First-principles data

Within r²SCAN, MgSnGe2Sb4 (space group Cm) is found to have an average volume per atom of 26.6 Å³/atom.
intermetallic AuCu3Sn4 (space group P2/m, #10) (+0.5% (001) biaxial strain) was studied in PW91, where its average DOS within approximately ±0.2 eV of the Fermi level equals 0.325 states/eV per atom.
w-BN (space group P6_3mc, #186) was studied in GGA-PBEsol, where its calculated electronic band gap equals 4.95 eV. Experiment gives BN (hexagonal, P63/mmc) a band gap of 5.8 eV (298 K).
Within WC, a two-dimensional crystal of NiPS3 (remark: not the ground state) is found to have a maximum spin magnetic moment on a single atom of 1.103 Bohr magnetons.
Within PET-OMat-S (machine-learned potential), Sr2Ag2CTe (space group P-6m2) is found to have an average volume per atom of 25.5 Å³/atom.
Within GGA-PBE, HfVO4 (space group P-4m2) is found to have a maximum spin magnetic moment on a single atom of 1.188 Bohr magnetons.
Within GGA-PBEsol, VSeO4 (space group P2_1/c, #14) (treated as non-magnetic) is found to have an energy relative to the ferromagnetically initialized configuration of 18.31 meV per V atom.
Within GGA-PBE, CdZn3Te4 (cadmium zinc telluride) (space group Cm, #8) (at 12 GPa) (remark: without LO-TO splitting) is found to have a highest Γ-point phonon frequency of 253 cm⁻¹.
WPO5 (space group Pnma, #62) was studied in r²SCAN (remark: doubtful: it includes the strain energy of another functional's geometry), where its E_f equals -2.30 eV/atom.
BiSb3Se3Te3 (space group R3m, #160) was studied in HSE06 (remark: doubtful: the step to a band edge, which was taken from another method's bands, may not hold here), where its calculated minimum direct band gap equals 0.292 eV.
Within GGA-PBE, ZrTi3Si8 (space group C222) (+1.5% biaxial strain in the (001) plane) is found to have an average DOS within approximately ±0.4 eV of the Fermi level of 0.375 states/eV per atom, a total energy per atom referenced to zero strain of 7.014 meV atom⁻¹ and a mean in-plane stress (negative in compression) of 4.916 GPa.
La4PdNiO8 (lanthanum palladium nickel oxide) (space group C2/m, #12) (at 4.5 GPa) was studied in PET-OMat-S (machine-learned potential) (remark: not the ground state), where its average volume per atom equals 14.3 Å³/atom.
NdOBr (space group Cmme, #67) (uniaxial strain ∥ [100]: +0.75%) was studied in GGA-PBEsol, where its average volume per atom equals 19.7 Å³/atom. When unstrained NdOBr (P4/nmm) is measured, the volume is 20.49 Å³/atom (diffraction).
Within PBE+U, SrFe2Al2O6 (strontium iron aluminum oxide) (space group I4cm, #108) is found to have a maximum spin magnetic moment on a single atom of 3.740 Bohr magnetons.
Within Stillinger-Weber (force field), CdHgSeTe (space group P3m1, #156) is found to have an incompressibility of 47 GPa.
Within GGA-PBEsol, Nb3TaO8 (niobium tantalum oxide) (space group C222, #21) (+1% (100) biaxial strain) is found to have a total energy per atom referenced to zero strain of 1.641 meV atom⁻¹ and a mean in-plane stress (negative in compression) of 2.505 GPa.
Within GGA-PBEsol, ScAlO3 (scandium aluminum oxide) (space group C2/m, #12) (+1.6% (001) biaxial strain) is found to have a lowest q = 0 optical phonon frequency ν_opt (minus sign if imaginary) of 109.6 cm⁻¹, an average high-frequency dielectric constant of 3.814 and a n_avg (long-wavelength limit, mean over directions) of 1.953.
Within HSEsol, α-MgCl2 (space group R-3m) is found to have a calculated electronic band gap of 6.63 eV. Experimentally, MgCl2 (R-3m) has a band gap of 9.2 eV.
Within GGA-PBE, CaTi4Se8 (calcium titanium selenide) (space group R-3m, #166) is found to have a calculated density of 4.520 g/cm³, an average nearest-neighbour interatomic distance of 2.592 Å, a lattice constant a of 7.181 Å, a unit cell dimension c of 21.31 Å and a Se-site bond length averaged over the 3 nearest neighbours of 2.583 Å.
Within GLLB-SC, Hf3PtS8 (hafnium platinum sulfide) (space group R-3m, #166) is found to have an orientationally averaged effective hole mass (harmonic average) of 0.707 m₀.
Within GGA-PBE, orthorhombic FeS2 is found to have an effective mass of electrons of 1.48 m₀.
intermetallic TaMoCo6 (space group P4/mmm, #123) was studied in EAM (force field), where its lowest q = 0 optical phonon frequency ν_opt (minus sign if imaginary) equals 121.1 cm⁻¹.
PbZnTe2 (lead zinc telluride) (space group P-4m2, #115) was studied in LDA (remark: without LO-TO splitting), where its highest Γ-point phonon frequency equals 168 cm⁻¹.
rock-salt LiCl (at 6 GPa) was studied in mBJ, where its effective mass of electrons equals 0.48 m₀.
GeSiO4 (space group I-4, #82) was studied in PBE0, where its calculated minimum direct band gap equals 7.530 eV.
A two-dimensional crystal of Hf3SnS8 (hafnium tin sulfide) was studied in r²SCAN, where its E_f equals -1.44 eV/atom.
K2LiInCl6 (potassium lithium indium chloride) (space group P4/mmm, #123) was studied in HSE06@PBE, where its calculated minimum direct band gap equals 2.946 eV.
Within HSE06, vacancy-ordered double perovskite Cs2TeI6 is found to have a calculated minimum direct band gap of 2.194 eV.
NaCl-type HfC was studied in GGA-PBE (remark: without LO-TO splitting), where its highest Γ-point phonon frequency equals 428 cm⁻¹.
Al3P2As (space group Pmm2, #25) (shear strain of +1.2% between the [001] and [100] directions) was studied in GFN1-xTB (tight binding), where its total energy per atom referenced to zero strain equals 0.441 meV atom⁻¹ and its shear component of the stress tensor equals 0.549 GPa.
Cd3In2GeO8 (space group Cm) was studied in GGA-PBE, where its E_f equals -1.31 eV/atom.
In3Al2GaO9 (indium aluminum gallium oxide) (space group P-3m1, #164) was studied in GGA-PBE (remark: doubtful), where its average DOS within approximately ±0.4 eV of the Fermi level equals 0.218 states/eV per atom.